Calculated properties

revPBE gives Ru2O3 [C2/c, monoclinic] (remark: doubtful: it includes the strain energy of another functional's geometry) an enthalpy of formation of -0.59 eV per atom.

r²SCAN gives SnC [P63mc, hexagonal] an enthalpy of formation of 0.69 eV per atom.

PET-OMAD-S (machine-learned potential) predicts that CdSbS2Br [C2/m, monoclinic] has an enthalpy of formation of -0.57 eV per atom.

SevenNet-0 (machine-learned potential) gives B2 AgMg an enthalpy of formation of -0.23 eV per atom. In experiments on it, the formation enthalpy is -36.9 kJ/mol (273 K, tin solution calorimetry).

r²SCAN predicts that AlMn6Si [Pm-3, cubic] (remark: doubtful: it includes the strain energy of another functional's geometry) has an enthalpy of formation of 0.07 eV per atom.

GGA-PBEsol gives TaScBa2O6 [Pmm2, orthorhombic] (remark: doubtful: it includes the strain energy of another functional's geometry) an enthalpy of formation of -3.23 eV per atom.

revTPSS gives ordered PbS0.25Te0.75 [Pm, monoclinic] (remark: doubtful: it includes the strain energy of another functional's geometry) an enthalpy of formation of -0.39 eV per atom.

MACE-MPA-0 (machine-learned potential) gives Nb5TaZrN7 [Cm, monoclinic] an enthalpy of formation of -1.07 eV per atom.